| Crystal | Space group | System | Theory | Bulk modulus B_0 [GPa] | observed |
|---|---|---|---|---|---|
| CdSnBiSb | #24 | - | GGA-PBEsol | 39 | - |
| Fr2MoAgBr6 | #225 | - | optPBE-vdW | 26 | - |
| NbCoP | #189 | - | MACE-MPA-0 (machine-learned potential) | 287 | - |
| Sr2SiO4 | #70 | - | rigid-ion Morse (force field) | 70 | - |
| TaV2Mo5 | #139 | - | HSE | 260 | - |
| zinc-blende AlAs | F-43m | at 1.5 GPa | GGA-PBEsol | 79 | AlAs (F-43m) at ambient pressure: bulk modulus = 74 GPa (X-ray diffraction in a diamond anvil cell) |
| Y3CuAl3Sn2 | #189 | - | HSE12s | 76 | - |
| K2NaLiTeSe | I212121 | - | GGA-PBEsol | 21 | - |